Simulation summary

Within DFT-PBE, ordered AlAs0.75Sb0.25 (space group R3m, #160) (remark: without LO-TO splitting) is found to have a maximum zone-center phonon frequency (no LO-TO splitting) of 366 cm⁻¹.
Within DFT (LDA), Sb2Te3 (space group Pnma, #62) (remark: without LO-TO splitting) is found to have a maximum zone-center phonon frequency (no LO-TO splitting) of 166 cm⁻¹. When Sb2Te3 (R-3m) is measured, the highest zone-centre phonon is 166.4 cm⁻¹ (Raman).
intermetallic W3Mo4 (space group C2/m, #12) was studied in PET-MAD-S 1.6 (machine-learned potential) (remark: without LO-TO splitting), where its maximum zone-center phonon frequency (no LO-TO splitting) equals 217 cm⁻¹.
KCuMnS2 (potassium copper manganese sulfide) (space group I-4m2, #119) was studied in DFT-PBEsol (remark: without LO-TO splitting), where its maximum zone-center phonon frequency (no LO-TO splitting) equals 283 cm⁻¹.
Within rigid-ion Morse (force field), ordered Ba0.2Sr0.8O (space group Immm, #71) (remark: without LO-TO splitting) is found to have a maximum zone-center phonon frequency (no LO-TO splitting) of 458 cm⁻¹.
Within DFT-PBEsol, ZrSiC2 (space group R3m, #160) (remark: without LO-TO splitting) is found to have a maximum zone-center phonon frequency (no LO-TO splitting) of 761 cm⁻¹.
Within PET-OMat-S (machine-learned potential), In3Al2P5 (space group R3m) (remark: without LO-TO splitting) is found to have a maximum zone-center phonon frequency (no LO-TO splitting) of 433 cm⁻¹.
Ti2Mo2CN (space group Imm2, #44) was studied in PET-OMat-S (machine-learned potential) (remark: without LO-TO splitting), where its maximum zone-center phonon frequency (no LO-TO splitting) equals 652 cm⁻¹.
ordered TaAs0.5P0.5 (space group Imm2, #44) was studied in DFT-PBEsol (remark: without LO-TO splitting), where its maximum zone-center phonon frequency (no LO-TO splitting) equals 385 cm⁻¹.
LaCu2InO4 (lanthanum copper indium oxide) (space group C2/m, #12) was studied in DFT-PBE (remark: without LO-TO splitting), where its maximum zone-center phonon frequency (no LO-TO splitting) equals 624 cm⁻¹.
Within PET-OMAD-S+D3(BJ) (machine-learned potential), ZnSnBr6 (zinc tin bromide) (space group R3, #146) (remark: without LO-TO splitting) is found to have a maximum zone-center phonon frequency (no LO-TO splitting) of 224 cm⁻¹.
Within EAM (force field), intermetallic Fe2CoAu (space group Pmmm, #47) (remark: without LO-TO splitting) is found to have a maximum zone-center phonon frequency (no LO-TO splitting) of 244 cm⁻¹.
Within MACE-MPA-0 (machine-learned potential), MgCdZnO3 (magnesium cadmium zinc oxide) (space group Imm2, #44) (remark: without LO-TO splitting) is found to have a maximum zone-center phonon frequency (no LO-TO splitting) of 534 cm⁻¹.
Within PET-OMat-S (machine-learned potential), InGaNAs (space group P3m1, #156) (remark: without LO-TO splitting) is found to have a maximum zone-center phonon frequency (no LO-TO splitting) of 500 cm⁻¹.
Within PET-OMAD-S+D3(BJ) (machine-learned potential), ordered Sb2Se1.5Te1.5 (space group Pm, #6) (remark: without LO-TO splitting) is found to have a maximum zone-center phonon frequency (no LO-TO splitting) of 194 cm⁻¹.
Within EAM (force field), L10 PdNi (space group P4/mmm, #123) (remark: without LO-TO splitting) is found to have a maximum zone-center phonon frequency (no LO-TO splitting) of 254 cm⁻¹.
CaYAsS (space group P4/mmm, #123) was studied in DFT-PBEsol (remark: without LO-TO splitting), where its maximum zone-center phonon frequency (no LO-TO splitting) equals 255 cm⁻¹.
Within DFT-PBEsol, In3GaAlP5 (indium gallium aluminum phosphide) (space group Imm2, #44) (remark: without LO-TO splitting) is found to have a maximum zone-center phonon frequency (no LO-TO splitting) of 419 cm⁻¹.
LiBC5 (space group Amm2, #38) was studied in PET-MAD-S 1.6 (machine-learned potential) (remark: without LO-TO splitting), where its maximum zone-center phonon frequency (no LO-TO splitting) equals 1324 cm⁻¹.
Within PET-OMat-S (machine-learned potential), ordered InSe0.5S0.5 (space group Pmn21, #31) (remark: doubtful: it relaxed to a cell whose proportions differ from the given one's by over 8%; without LO-TO splitting) is found to have a maximum zone-center phonon frequency (no LO-TO splitting) of 291 cm⁻¹.
Ga2AlP2As (space group Imm2, #44) was studied in PET-OMat-S (machine-learned potential) (remark: without LO-TO splitting), where its maximum zone-center phonon frequency (no LO-TO splitting) equals 413 cm⁻¹.
ordered AlAs0.8Sb0.2 (space group I-4m2, #119) was studied in MACE-MPA-0 (machine-learned potential) (remark: without LO-TO splitting), where its maximum zone-center phonon frequency (no LO-TO splitting) equals 344 cm⁻¹.
ordered In0.2Ga0.8As (space group Imm2, #44) was studied in DFT (LDA) (remark: without LO-TO splitting), where its maximum zone-center phonon frequency (no LO-TO splitting) equals 270 cm⁻¹.
CuAlI4 (copper aluminum iodide) (space group C2/m, #12) was studied in PET-OMAD-S+D3(BJ) (machine-learned potential) (remark: without LO-TO splitting), where its maximum zone-center phonon frequency (no LO-TO splitting) equals 296 cm⁻¹.
Within MACE-MPA-0+D3(BJ) (machine-learned potential), InGaSe2 (space group P-3m1) (remark: without LO-TO splitting) is found to have a maximum zone-center phonon frequency (no LO-TO splitting) of 260 cm⁻¹.
Within PET-OMat-S (machine-learned potential), CrMnAlSb (chromium manganese aluminum antimonide) (space group P21, #4) (remark: without LO-TO splitting) is found to have a maximum zone-center phonon frequency (no LO-TO splitting) of 342 cm⁻¹.
Within DFT-PBEsol, BeGeAs2 (space group P3m1, #156) (remark: without LO-TO splitting) is found to have a maximum zone-center phonon frequency (no LO-TO splitting) of 532 cm⁻¹.
Within rVV10, MoSeTe (space group P63mc, #186) (remark: without LO-TO splitting) is found to have a maximum zone-center phonon frequency (no LO-TO splitting) of 302 cm⁻¹.
Within PET-OMat-S (machine-learned potential), SnSi2CGe2 (space group Imm2) (remark: without LO-TO splitting) is found to have a maximum zone-center phonon frequency (no LO-TO splitting) of 759 cm⁻¹.
ZrRuNiSi2 (zirconium ruthenium nickel silicide) (space group I-4m2, #119) was studied in SevenNet-0 (machine-learned potential) (remark: without LO-TO splitting), where its maximum zone-center phonon frequency (no LO-TO splitting) equals 475 cm⁻¹.
FeTi2S2Se2 (space group C2/m, #12) was studied in DFT-PBEsol (remark: without LO-TO splitting), where its maximum zone-center phonon frequency (no LO-TO splitting) equals 360 cm⁻¹.
Within DFT-PBEsol, WMoC (tungsten molybdenum carbide) (space group P3m1, #156) (remark: without LO-TO splitting) is found to have a maximum zone-center phonon frequency (no LO-TO splitting) of 637 cm⁻¹.